First-principles data

Crystal & Symmetry & System & Functional & Result & measured \\
\hline
MgCd3Zn2S6 & P31m & (10-10) surface, 12.0 Å film & HSE & calculated smallest direct gap 3.140 eV & - \\
ordered CdS0.6Se0.2Te0.2 & No. 44 & (100) facet, 8.5 Å film & HSE & calculated smallest direct gap 1.839 eV & - \\
Sn2HfF8 & No. 12 & - & HSE & calculated smallest direct gap 5.168 eV; hole mass (harmonic mean over directions) 1.067 m_e & - \\
CsCNSe & No. 62 & (010) facet, 9.5 Å film & HSE & calculated smallest direct gap 4.694 eV & - \\
Rb4OBr2 & I4/mmm & (100) surface, 8.1 Å film & r²SCAN & calculated smallest direct gap 0.797 eV & - \\
Y2LuScO6 & P-6m2 & (11-20) surface, 3.6 Å film & r²SCAN & calculated smallest direct gap 3.737 eV & - \\
MgCd2HgTe4 & - & (11-20) film, about 9 Å thick, with Se for the outermost Te & BEEF-vdW & calculated smallest direct gap 1.157 eV & - \\
ZnS2C2O6F6 & No. 148 & ultrathin sheet, 1 layer & DFT-LDA & calculated smallest direct gap 6.150 eV & - \\
MgGaNO & No. 29 & (100) facet, 14.0 Å film & r²SCAN+SOC & calculated smallest direct gap 2.230 eV & - \\
ordered Cd0.6Zn0.4Te & No. 119 & (100) facet, 4.5 Å film & HISS & calculated smallest direct gap 3.092 eV & Cd0.6Zn0.4Te (alloy, F-43m): band gap 1.84 eV (film, 4.5 K, exciton photoluminescence plus binding energy) \\
SrIn2I4 & No. 12 & - & HSE12 & calculated smallest direct gap 3.486 eV & - \\
CaWO4 & I41/a & (101) surface, 14.2 Å film & HSE & calculated smallest direct gap 5.659 eV & - \\
Cs2CdAsH & No. 11 & - & N12-SX & calculated smallest direct gap 2.163 eV & - \\
ScGeBiTe4 & No. 160 & ultrathin sheet, 1 layer & HSE & calculated smallest direct gap 1.288 eV & - \\
InAl3P2As2 & R3m & (11-20) surface, 8.0 Å film & HSE & calculated smallest direct gap 2.250 eV & - \\
MgHgTe2 & I-42d & (110) surface, 13.7 Å film & r²SCAN & calculated smallest direct gap 1.661 eV & - \\